compound & space group & experiment & theory & volume [Å³/atom] \\
\hline
Os2GeSi & P21 & - & r2SCAN meta-GGA & 14.1 \\
Li3MgHf12N16 & C2/m & - & r2SCAN meta-GGA & 11.1 \\
Na6Li16CaP8 & Fm-3m & - & r2SCAN+rVV10 & 15.3 \\
Ag2SiO3 & P212121 & volume 13.35 Å³/atom (diffraction) & r2SCAN meta-GGA & 13.4 \\
γ′-GaSe & - & GaSe (P63/mmc): volume 24.24 Å³/atom (diffraction) & r2SCAN+rVV10 & 24.6 \\
KLiNb2Se4 & P-3m1 & - & r2SCAN+rVV10 & 20.2 \\
WSi2 & P2/m & WSi2 (I4/mmm): volume 13.48 Å³/atom (diffraction) & r2SCAN meta-GGA & 13.4 \\
KSbS2 & C2/c & - & r2SCAN+rVV10 & 28.6 \\